Calculated properties

- Hf7Be2O16 [Fm-3m, no. 225]: HSE06 theoretical SOC-corrected band gap 3.88 eV
- Hg2Ga4GeSiP8 [P-42m]: HSE06 theoretical SOC-corrected band gap 1.97 eV, D_calc 5.08 g/cm³, E_hull (compound itself excluded from the hull) 6 meV per atom
- LiMg11HgAu5Al6O24 [P2/m]: HSE06 theoretical SOC-corrected band gap 1.79 eV
- SnCaN2 [R-3m, no. 166], temperature: 300, carriers: electrons, doping: 19: r2SCAN's bands with HSE06's correction to the gap (with spin-orbit coupling) theoretical SOC-corrected band gap 2.84 eV [experiment: band gap 2.3 eV (UV-vis diffuse reflectance)]
- Sn7TiO16 [Immm, no. 71]: r2SCANh theoretical SOC-corrected band gap 3.35 eV, D_calc 6.68 g/cm³, E_hull (compound itself excluded from the hull) 15 meV per atom
- ordered LiTa0.25Nb0.75O3 [R3, no. 146]: HSE06 theoretical SOC-corrected band gap 5.07 eV, D_calc 5.36 g/cm³, E_hull (compound itself excluded from the hull) 2 meV per atom [experiment: LiTa0.25Nb0.75O3 (alloy, R3c): band gap 4.1 eV (diffuse reflectance)]
- NaSr2AlC4N8 [Pban, no. 50]: HSEsol theoretical SOC-corrected band gap 5.03 eV, D_calc 3.05 g/cm³, E_hull (compound itself excluded from the hull) 74 meV per atom
- Th6Rb12P2Se17 [P1, no. 1]: HSE06 theoretical SOC-corrected band gap 1.91 eV
- MgZnIn4Ge2N8 [P-4]: r2SCANh theoretical SOC-corrected band gap 1.62 eV, D_calc 6.29 g/cm³, E_hull (compound itself excluded from the hull) 38 meV per atom
- Ag6Hg2ZrTiNb6O24 [R3]: r2SCANh theoretical SOC-corrected band gap 2.50 eV, D_calc 7.24 g/cm³, E_hull (compound itself excluded from the hull) 44 meV per atom
- HfMgN2 [R-3m, no. 166], temperature: 300, carriers: holes, doping: 19: r2SCAN's bands with HSE06's correction to the gap (with spin-orbit coupling) theoretical SOC-corrected band gap 2.11 eV
- NaAu3Ga4S8 [P2]: r2SCANh theoretical SOC-corrected band gap 2.45 eV, D_calc 5.32 g/cm³, E_hull (compound itself excluded from the hull) 86 meV per atom
- Zr3TiNb4O12N4 [Cm]: HSE06 theoretical SOC-corrected band gap 2.45 eV, D_calc 4.96 g/cm³, E_hull (compound itself excluded from the hull) 58 meV per atom
- zinc germanium nitride [I-42d, no. 122], temperature: 300, carriers: electrons, doping: 19: r2SCAN's bands with HSE06's correction to the gap (with spin-orbit coupling) theoretical SOC-corrected band gap 2.95 eV [experiment: ZnGeN2 (Pna21): band gap 3.3 eV (approximate value)]